PBEsol run on PbCd2ZnSe4 [P1], P1 order with 54% unlike pairs finished: volume = 26.7 Å3/atom
PET-OMAD-S+D3(BJ) (machine-learned potential) run on CBrN [P4/nmm], at 1 GPa (remark: without LO-TO splitting) finished: highest phonon wavenumber at q = 0 (without LO–TO splitting) = 2209 cm⁻¹ [measured: CBrN (Pmmn) at ambient pressure: highest zone-centre phonon 2190 cm⁻¹ (polycrystal, 78 K, Raman)]
MACE-MPA-0 (machine-learned potential) run on Ba2CdO3 [Pnma] finished: min. optical phonon freq. at Γ (imag. as negative) = 43.71 cm⁻¹
Stillinger-Weber (force field) run on ZnHg2Se2Te [I-4m2] finished: bulk elastic modulus = 51 GPa
r2SCAN+D3(BJ)-ATM run on Lu6P2SbAs3 [Cm] (remark: doubtful: it includes the strain energy of another functional's geometry) finished: ΔH_f = -1.65 eV per atom
DSH run on Sn3MgC4N8 [R-3m] finished: theoretical E_g = 1.56 eV
r²SCAN run on chalcopyrite ZnGeAs2 finished: theoretical lowest direct bandgap = 0.583 eV [measured: band gap 1.15 eV (chalcopyrite, at Γ)]
MACE-MPA-0 (machine-learned potential) run on ZrTa2Ti3Ge2Si [Amm2] finished: VRH shear modulus G = 93.83 GPa, Young's modulus (Voigt–Reuss–Hill average) = 237.9 GPa, Hill-averaged Poisson ratio = 0.268, polycrystalline longitudinal sound velocity = 5.875 km/s, isotropic aggregate V_S = 3.310 km/s, Debye temperature from elastic constants = 429.8 K
r²SCAN run on Zn4S2SeTe [P3m1], +1% uniaxial strain along [0001] finished: volume = 22.6 Å3/atom
PBEsol+D3(BJ)-ATM run on CaOF [C2/m], +3.6% biaxial strain in the (001) plane finished: electron band mass = 1.29 m0
r2SCAN+D3(BJ) run on C5H9NO3S [P1], at 4.5 GPa finished: a = 4.704 Å, b lattice parameter = 5.360 Å, c-axis lattice parameter = 6.080 Å, ρ_calc = 1.865 g/cm^3, average nearest-neighbour interatomic distance = 1.136 Å, largest O–ligand distance in the first coordination shell = 1.254 Å [measured: C5H9NO3S (P1): a = 5.076, b = 5.858, c = 6.504 Å (250 K, X-ray diffraction, on the paper's own axes)]
EAM (force field) run on PtAg6 intermetallic [I4/mmm] finished: min. optical phonon freq. at Γ (imag. as negative) = 42.14 cm⁻¹
MACE-MPA-0 (machine-learned potential) run on CoRu2Pd intermetallic [P4/mmm] finished: volume = 13.5 Å3/atom
PBEsol run on hafnium cobalt germanide (HfCo6Ge6) [P6/mmm], -1.6% biaxial strain in the (10-10) plane finished: volume = 12.4 Å3/atom
BEEF-vdW run on Ta3TeSe5 [Cm] (remark: doubtful) finished: electronic DOS in a window of about ±0.2 eV centered on the Fermi energy = 0.416 states/eV per atom
PET-MAD-S 1.6 (machine-learned potential) run on indium aluminum carbide (InAl2C) [P6_3/mmc], at 4 GPa finished: volume = 14.1 Å3/atom
Stillinger-Weber (force field) run on Zn4CdSSe4 [I-4m2] finished: VRH shear modulus G = 30.76 GPa, Young's modulus (Voigt–Reuss–Hill average) = 80.07 GPa, c11 = 109.7 GPa, c12 = 40.27 GPa, c13 = 51.05 GPa, c33 = 100.7 GPa
MACE-MPA-0 (machine-learned potential) run on indium yttrium selenide (InYSe2) [C2/c] finished: min. optical phonon freq. at Γ (imag. as negative) = -30.52 cm⁻¹
LDA run on titanium tin platinum sulfide (TiSn2PtS8) [Cm] (remark: doubtful: it includes the strain energy of another functional's geometry) finished: ΔH_f = -0.75 eV per atom
MACE-MPA-0 (machine-learned potential) run on ZnLaSbS [R-3m] finished: ΔH_f = -1.15 eV per atom
PBEsol run on scandium platinum antimonide (ScPt5Sb) [P4/mmm] finished: volume = 17.0 Å3/atom
PBEsol run on TiTaNb [P3m1] finished: Debye temperature from elastic constants = 284.1 K [measured: TiTaNb (alloy, Im-3m): Debye temperature 222 K (calorimetric, T³ term of normal-state heat capacity)]
LDA (VWN) run on uranium palladium silicide (UPd2Si2) [I4/mmm], +2.4% biaxial strain in the (001) plane finished: electronic DOS in a window of about ±0.4 eV centered on the Fermi energy = 1.614 states/eV per atom, largest single-site spin moment (m_max) = 1.853 Bohr magnetons [measured: unstrained UPd2Si2 (I4/mmm): ordered moment 1.96 μB (powder, for U, 4.2 K, neutron diffraction)]
HSE06 run on barium strontium palladium telluride (Ba3SrPd4Te4) [C2], -0.75% biaxial strain in the (010) plane finished: theoretical lowest direct bandgap = 1.078 eV